Crystal  Space group  System  Functional  Remark  Result  expt.
rhombohedral La8Ge3Se5  R-3m  neutral vacancy on the germanium sublattice (V_{Ge}), 32-atom cell, from the pure elements  PET-OMAD-S (machine-learned potential)  -  formation energy 1.67 eV  -
orthorhombic CuSiO3 (copper(II) metasilicate)  Pmma  lithium dopant on a copper site (Li_{Cu}), 1 in 8  DFT-HSE06  not the ground state; doubtful  calculated widest gap near the Fermi level 2.647 eV  undoped CuSiO3 (dehydrated dioptase, R-3): band gap = 3.52 eV (powder, 300 K, UV-VIS reflectance)
tetragonal K2Sc2Bi2Se  I4/mmm  neutral vacancy on the selenium sublattice (V_{Se}), 35-atom cell  DFT-PBEsol  -  density of states within about 0.4 eV of the Fermi level 0.353 states/eV per atom  -
rhombohedral Zr2Nb2C3  R-3m  -  DFT-PBEsol  without LO-TO splitting  highest zone-center phonon 655 cm⁻¹  -
thortveitite-type indium pyrosilicate  -  tungsten dopant on a silicon site (W_{Si}), 1 in 6  DFT (LDA)  doubtful: the moment doesn't fit the electron count, so bands are partly filled on this k-mesh  calculated widest gap near the Fermi level 2.644 eV; calculated gap between filled and empty levels 0.000 eV  -
2H Cu3Al martensite  -  germanium dopant on a copper site (Ge_{Cu}) (site 1 of 2), 1 in 24  DFT-PBEsol  -  density of states within about 0.4 eV of the Fermi level 0.287 states/eV per atom  -
tetragonal SrNi2Ge2  I4/mmm  (101)-oriented surface, 11.5 Å film  DFT-HSE06  doubtful: it includes the strain energy of another functional's geometry  surface energy 1.02 J/m²  -
tetragonal Mg2AgAlS4  I-42m  (100)-oriented surface, 14.2 Å film  DFT-PBEsol  -  surface energy 0.89 J/m²  -
rhombohedral CoCuSn4  R-3m  (11-20)-oriented surface, 8.8 Å film  WC  doubtful  density of states within about 0.2 eV of the Fermi level 0.419 states/eV per atom  -
trigonal Rb2LiCrBr6  P-3m1  -  DFT (LDA)  -  magnetic moment 0.30 μB per atom  -
Ba3Ga2Ge2  Immm  Sn substituting for Ga, 1 in 10  DFT-PBEsol  -  substitution energy -0.17 eV  -
tetragonal Hg4SSe2Te  I-42m  neutral selenium antisite on the sulfur site (Se_{S}), 32-atom cell  DFT-r2SCAN  -  mean outward shift of the defect site's first shell of neighbours 0.088 Å; largest shift of a host atom 0.089 Å  -